| compound | space group | case | observed | theory | result |
|---|---|---|---|---|---|
| Zn$_{3}$Ti$_{4}$Mo$_{3}$O$_{20}$ | #13 | gap: own, wavelength: 589, thickness: 500 | - | r2SCAN with independent particles and r2SCANh's gap, where absorption reaches 1 per μm | photon energy at which absorption reaches 1 per μm 3.73 eV |
| beta-Ti$_{3}$Au | - | - | - | r2SCAN, from the Fermi surface | mean plasma frequency 2.56 eV |
| Hf4TaN4 | I4/m | - | - | Eliashberg theory (on r2SCAN's linear response, with PBEsol's spin-orbit correction) | product of λ and the phonons' mean square energy in r2SCAN, with any correction for spin-orbit coupling 754 meV²; logarithmic mean energy of the phonons that couple in r2SCAN, with any correction for spin-orbit coupling 25.4 meV |
| LiNiO$_{2}$ | #141 | - | LiNiO2 (R-3m): density = 4.78 g/cm³ | r2SCAN+U | density 4.91 g/cm³; energy above competing phases 30 meV/atom; states at Fermi level 0.15 per eV per atom |
| LiAgAl2Te4 | I-4 | - | - | HSE06+D3 | net moment 0.00 μB/atom |
| LiZn2GaO4 | I-42m | temperature: 300 | - | hybrid DFT (HSE06) | lattice thermal conductivity along c at 300 K by the Boltzmann equation in HSE06 28.74 W/(m K) |
| NbGaSi | #43 | (110) slab | - | DFT (r2SCAN) | surface energy 1.80 J/m2 |
| BeInAlSiAs$_{4}$ | #82 | - | - | hybrid DFT (HSE06) | calculated least direct gap 1.72 eV |
| TiNF | Pmmn | - | - | rev-vdW-DF2 | density 3.83 g/cm³; energy above competing phases 75 meV/atom |
| PbO | #146 | (11$\bar{2}$0) slab | - | DFT (r2SCAN) | surface energy 0.37 J/m2 |
| beta-Ga$_{2}$O$_{3}$ | - | - | - | hybrid DFT (HSE06) | lattice thermal conductivity in its best direction at 300 K by the Boltzmann equation in HSE06 20.82 W/(m K) |
| BeGa$_{2}$O$_{4}$ | #122 | - | - | DFT (r2SCAN) | volume 10.0 Å³/atom |
| MgGe$_{4}$Se$_{2}$ | #166 | - | - | HSE06+D3 | calculated band gap 0.87 eV |
| BaAu$_{2}$Sn$_{2}$ | #129 | - | - | DFT (r2SCAN) | net moment 0.00 μB/atom |
| CrB$_{4}$O$_{6}$N | #176 | - | - | Boltzmann equation in r2SCAN+U | share of the lattice thermal conductivity that is tunnelling between modes at 300 K by the Boltzmann equation in r2SCAN+U 2.20 %; mean width of the phonons, as a share of their frequency, at 300 K by the Boltzmann equation in r2SCAN+U 1.18 % |
| ScAsTe3 | C2/m | (201) surface | - | r2SCAN+rVV10 | surface energy 0.24 J/m2 |
| SrZnGaSi$_{5}$As$_{2}$ | #164 | - | - | DFT (r2SCAN) | net moment 0.00 μB/atom |
| Zn3Mn2FeSn6N12 | I-4 | - | - | hybrid DFT (HSE06) | calculated band gap 0.00 eV |
| Na$_{2}$Mg$_{2}$Al(PO$_{4}$)$_{3}$ | #5 | - | - | DFT (r2SCAN) | energy of formation -2.70 eV/atom |
| 15R-ZnS | R3m | - | ZnS (phase not stated): density = 4.06 g/cm³ (298 K); ZnS (β, F-43m): band gap = 3.6 eV (0 K) | hybrid DFT (HSE06) | calculated least direct gap 3.34 eV; density 4.05 g/cm³; energy above competing phases -603 meV/atom |
| Na$_{2}$TaNbO$_{4}$ | #187 | carriers: electrons, per-atom: 0.05 | - | DFT (r2SCAN) | superconducting temperature with 0.05 electrons per atom in r2SCAN 12.6 K; superconducting temperature by anisotropic theory with 0.05 electrons per atom in r2SCAN 14.0 K; electron-phonon coupling λ with 0.05 electrons per atom in r2SCAN 1.04; logarithmic mean energy of the phonons that couple with 0.05 electrons per atom in r2SCAN 14.5 meV |
| LiMgAlF6 | P312 | temperature: 300 | - | Boltzmann equation in PET-MAD, on a structure that the potential relaxed and DFT didn't | mean lattice thermal conductivity at 300 K by the Boltzmann equation in a learned potential 7.33 W/(m K); lattice thermal conductivity in its best direction at 300 K by the Boltzmann equation in a learned potential 9.23 W/(m K); lattice thermal conductivity in its worst direction at 300 K by the Boltzmann equation in a learned potential 6.38 W/(m K); ratio of the best direction's lattice thermal conductivity to the worst's at 300 K by the Boltzmann equation in a learned potential 1.45; mean lattice thermal conductivity with one isotope of each element at 300 K by the Boltzmann equation in a learned potential 7.36 W/(m K); mean width of the phonons, as a share of their frequency, at 300 K by the Boltzmann equation in a learned potential 2.30 % |
| PtRhTe$_{3}$ | #186 | - | - | r2SCAN+D3 | bulk modulus 76 GPa |
| Lu$_{2}$Si$_{2}$O$_{7}$ | #14 | - | Lu2Si2O7 (C2/m): optical gap = 7.15 eV (10 K, exciton peak in synchrotron VUV luminescence excitation); Lu2Si2O7 (thortveitite type, monoclinic, C2/m): density = 6.23 g/cm³ | hybrid DFT (HSE06) | calculated least direct gap 6.67 eV; calculated band gap with spin-orbit coupling 6.65 eV; density 6.26 g/cm³; energy above competing phases -15 meV/atom |